{"compound": "BaAs2", "space_group": "Pc", "method": "HSE06", "computed largest eigenvalue gap in the neighborhood of the Fermi level [eV]": 0.905, "computed gap between the highest occupied and lowest unoccupied levels [eV]": 0.905}
{"compound": "CuC4N6", "space_group": "P4_2/mnm", "method": "r2SCAN+rVV10", "largest local spin magnetic moment μ_spin [μ_B]": 0.709, "median optical transition energy [eV]": 6.799, "lab value": "CuC4N6 (Pnnm): ordered moment = 1.05 μB (powder, for Cu)"}
{"compound": "Ge3Bi2S6", "space_group": "R3m", "system": "neutral sulfur-site vacancy (site 1 of 6), relative to the pure elements, supercell of 33 atoms", "method": "PET-MAD-S 1.6 (machine-learned potential)", "remark": "doubtful: it includes the strain energy of another functional's geometry", "formation energy [eV]": 1.87}
{"compound": "LiC2HO2", "space_group": "P-1", "method": "PBEsol", "volume per atom [Å3/atom]": 9.7, "lab value": "volume = 9.79 Å³/atom (120 K, diffraction)"}
{"compound": "Fe4NiAl5 (110) surface", "space_group": "P4/mmm", "system": "6.1-Å-thick slab", "method": "HSE06", "computed electronic band gap [eV]": 0.00}
{"compound": "Ti5WGe2Si2 (010) surface", "space_group": "Cmmm", "system": "4.4-Å-thick slab", "method": "HSE06", "vacuum work function [eV]": 3.78}
{"compound": "Ru2Co3", "system": "thin (100)-oriented layer, t_film ≈ 11 Å, surface ∥ parent {211}_cubic, outermost Ru → Fe", "method": "r2SCAN", "magnetic moment per atom [Bohr magnetons per atom]": 1.66}
{"compound": "TiTa4Mo5", "space_group": "P4/mmm", "system": "vanadium dopant on a titanium site, 1 of 4 replaced", "method": "r2SCAN+SOC", "density of states N(E) averaged over approximately EF ± 0.4 eV [states/eV per atom]": 0.887}